First-principles data

GGA-PBEsol run on cubic Li2 Na1 Pb1 (Fm-3m) finished: volume = 21 Å³ per atom
GGA-PBEsol run on monoclinic Hf1 Si4 Ti2 Zr1 (Pm) finished: volume = 16 Å³ per atom
DFT-LDA run on monoclinic Pb2 S1 Te1 (Pm) finished: volume = 30 Å³ per atom
GGA-PBEsol run on monoclinic Cu3 P1 S4 (Pm), (001)-plane biaxial strain: -1.6% finished: volume = 17 Å³ per atom [experiment: unstrained Cu3 P1 S4 (Pmn21): volume 17.52 Å³/atom (diffraction)]